DFT results

r2SCAN meta-GGA run on Er4O4S3 (Amm2) finished: cell volume per atom = 16.3 A^3/atom
r2SCAN meta-GGA run on Ti2TaMo2 (R-3m) finished: cell volume per atom = 16.4 A^3/atom
r²SCAN+rVV10 run on MgSiAsP (I212121) finished: cell volume per atom = 21.9 A^3/atom
r²SCAN+rVV10 run on Na6LiBa2 (C2/m) finished: cell volume per atom = 41.9 A^3/atom
r2SCAN meta-GGA run on Ta2ReSeS5 (Cm) finished: cell volume per atom = 20.1 A^3/atom
r²SCAN+rVV10 run on La2AlGe2 (Immm) finished: cell volume per atom = 24.3 A^3/atom
r2SCAN meta-GGA run on Ga3AlP4 (I-42m) finished: cell volume per atom = 20.3 A^3/atom
r²SCAN+rVV10 run on CsCdBr3 (caesium cadmium bromide) (P63/mmc) finished: cell volume per atom = 33.6 A^3/atom; vs observed: CsCdBr3 (P63mc): volume 34.87 Å³/atom (293 K, diffraction)